Within HISS, the (010) surface of Ni2AlP [P21/c] (13.6 Å film) (remark: doubtful: it includes the strain energy of another functional's geometry) is found to have a surface energy per unit area of 1.66 J/m^2.
Within DFT-LDA, Mo on the Ir site (Mo(Ir)) in B2 AlIr [Pm-3m, No. 221] (x_Mo = 25%) is found to have a DOS near EF (about ±0.4 eV) of 0.609 states/eV per atom.
The (010) surface of Rb2H2Te [C2/c] (5.9 Å film) was studied in SCAN+rVV10 (remark: doubtful: it includes the strain energy of another functional's geometry), where its surface energy per unit area equals 0.23 J/m^2.
TiZr2O4 [Fmmm, No. 69] was studied in DFT (PBEsol), where its DOS near EF (about ±0.4 eV) equals 0.337 states/eV per atom and its mixing energy relative to Ti3O4 and Zr3O4 in the I4/mmm structure equals 29.16 meV per atom.
La8SnSb3Te4 [R-3m] was studied in r2SCAN+SOC, where its DOS near EF (about ±0.4 eV) equals 0.411 states/eV per atom.
Within MACE-MPA-0 (machine-learned potential), WNbGe4 [C2/m, No. 12] (remark: without LO-TO splitting) is found to have a highest-frequency Γ mode without LO–TO splitting of 230 cm^-1.
Within DFT (PBEsol), the (010) facet of dimanganese boride (Mn2B) [Fddd, No. 70] (thickness t = 5.3 Å) (remark: doubtful) is found to have a net magnetic moment μ of 0.78 Bohr magnetons per atom.
the GaIrFeHf (110) surface [F-43m, No. 216] (thickness t = 8.7 Å) was studied in PET-OMat-S (machine-learned potential), where its surface energy per unit area equals 1.87 J/m^2.
Within TASK, a (110) film of SrCaSn (about 11 Å thick, with Mg for the outermost Ca) is found to have an IP of 3.25 eV.
VSrO2H [P4/mmm, No. 123] was studied in PBEsol+U, where its DOS near EF (about ±0.4 eV) equals 0.047 states/eV per atom, its spin polarization near EF equals 100 % and its highest spin moment of any atom equals 1.837 Bohr magnetons. In experiments on it, the ordered moment is 1.56 μB (for V).
Within r2SCAN meta-GGA, a neutral vacant Ga site (Va(Ga)) in Bi2AlGa [R3m, No. 160] (28-atom supercell, elemental reference states) is found to have an E_form of 1.59 eV.
Within r2SCAN-L, CuSn4 [Ccce] is found to have a volume of 24.4 A^3/atom.
Within r2SCAN meta-GGA, the Al5Ni2Pt2Rh (110) surface [P4/mmm, No. 123] (thickness t = 4.2 Å) is found to have a ⟨dNN⟩ of 2.487 Å, an extent of the slab's atomic coordinates along the surface normal of 2.229 Å and a smallest interatomic separation of 2.432 Å.
Within optB88-vdW, Sn on the Al site (Sn(Al)) (site 3 of 4) in Al4NP3 [Cm, No. 8] (on 1 of 16 sublattice sites) is found to have a theoretical maximum gap around the Fermi energy of 0.517 eV and a theoretical E_LUMO − E_HOMO of 0.000 eV.
A neutral Si vacancy (site 1 of 3) in TiSi3O8 [Pmmm] (36-atom cell, from the pure elements) was studied in DFT (PBEsol), where its E_form equals 13.87 eV.
strontium pyroantimonate (Sr2Sb2O7) [Cmc21, No. 36] was studied in SevenNet-l3i5 (machine-learned potential), where its arithmetic mean of the Voigt and Reuss shear moduli equals 60.51 GPa, its Hill-averaged Young's modulus equals 152.6 GPa, its highest zone-center phonon frequency of the computed cell equals 727.0 cm^-1, its ν_VRH equals 0.261, its polycrystalline P-wave velocity equals 5.824 km/s and its speed of sound (shear waves, polycrystal) equals 3.312 km/s.
Within r2SCAN meta-GGA, Y on the Ti site (Y(Ti)) (site 3 of 3) in Ti6Ba2O13 [C2/m, No. 12] (on 1 of 12 sublattice sites) is found to have a substitution energy of -0.76 eV.
Cu substituting for Sn in chalcopyrite CdSnAs2 [I-42d] (1 in 8) was studied in DFT (PBEsol), where its substitution energy equals 1.58 eV.
Pd2Fe5V [I4/mmm, No. 139] was studied in PBEsol+DMFT, where its largest lasting magnetic moment of any d shell in the paramagnetic regime equals 1.764 Bohr magnetons and its maximum equal-time d-shell moment equals 2.350 Bohr magnetons.
Within DFT (PBEsol), RuNiCaGe2 [I-4m2, No. 119] is found to have a bulk modulus of 111 GPa.
Zn substituting for Ag in AgAlSiSe4 [I-4] (1 in 5) was studied in AM05, where its theoretical maximum gap around the Fermi energy equals 1.553 eV and its theoretical E_LUMO − E_HOMO equals 0.000 eV.
Within DFT (PBEsol), Ru on the vanadium site (Ru(V)) in RhV [P4/mmm, No. 123] (on 1 of 16 sublattice sites) is found to have a substitution energy of 0.23 eV.
Within HSE06 hybrid DFT, the CdPb4S5 (110) surface [I4, No. 79] (thickness t = 6.5 Å) is found to have a ⟨dNN⟩ of 2.613 Å, an extent of the slab's atomic coordinates along the surface normal of 4.743 Å and a smallest interatomic separation of 2.469 Å.
HgO [P3221] was studied in BEEF-vdW, where its theoretical maximum gap around the Fermi energy equals 1.323 eV and its theoretical E_LUMO − E_HOMO equals 1.323 eV. In experiments on HgO (Pnma), the band gap is 2.2 eV.